SrAgSn3 [I4mm], (100) surface
functional: r2SCAN+rVV10
work function: 3.8 eV

Y2ReC2 [Pnma], (011) surface
functional: r2SCAN+rVV10
work function: 2.4 eV

Ba2Si5N8 [Pmn21]
functional: an estimate of Ce³⁺'s light (PBEsol ΔSCF and a learned potential's force constants)
estimated Stokes shift of Ce³⁺: 0.21 eV
estimated width of each of Ce³⁺'s two emission bands at 300 K: 193 meV

Zn3MgTe4(110) surface [P-43m]
functional: HSE06, as a correction to r2SCAN+rVV10
ionisation energy by HSE06: 5.84 eV
electron affinity by HSE06 at the most stable face: 3.47 eV

La10Bi3Te3 [P-62m]
functional: r2SCAN+rVV10
bulk modulus: 57 GPa

AlZn4Ni15(115) surface [P4/mmm]
functional: RPBE
remark: on (115), O next to Al and Ni, H to Ni
energy of H2O's fragments side by side in RPBE: -0.86 eV

WBi2O6 [Pca21]
functional: r2SCAN+rVV10
density: 9.59 g/cm³
energy above competing phases: -51 meV/atom
cohesive energy: 5.30 eV/atom
measured: density = 9.5 g/cm³

Y2Br3 [C2/m], (20-1) surface
functional: band alignment in G0W0 (on r2SCAN's bands)
ionisation energy by G0W0: 4.41 eV
electron affinity by G0W0 at the most stable face: 3.03 eV

BiDySe3 [R3m], V_Se^× defect
functional: HSE06+D3
remark: 4f moments left out
change of the net moment by a vacancy: 0.00 μB

Pr2Te4O11(001) surface [C2/c]
functional: band alignment (HSE06, as a correction to r2SCAN)
remark: 4f levels left out
barrier for electrons from InP by HSE06: 2.71 eV
barrier for holes from InP by HSE06: 0.70 eV
limiting barrier from InP by HSE06 at the most stable face: 0.70 eV

Pt8Ga7Sn8Sb [F-43m]
functional: r2SCAN meta-GGA
volume: 20 Å³ per atom

marokite (Mn2CaO4)
functional: r2SCAN meta-GGA
density: 4.68 g/cm³
energy above competing phases: -43 meV/atom
cohesive energy: 5.34 eV/atom
measured: density = 4.64 g/cm³ (marokite, measured specific gravity)